DFT results

Within PBE, NdMn2SiC in Cmcm is found to have a mean atomic volume of 14.5 Å3/atom.
Within r²SCAN, BaAgO3 in Pm-3m, cubic is found to have a mean atomic volume of 14.0 Å3/atom.
Measurements on ZnSeO3 (Pbca) find a volume of 13.40 Å³/atom (diffraction). Within r2SCAN+rVV10, ZnSeO3 in R-3, rhombohedral is found to have a mean atomic volume of 13.0 Å3/atom.
Within r²SCAN, Cs2RbHgF5 in Pmm2 is found to have a mean atomic volume of 23.2 Å3/atom.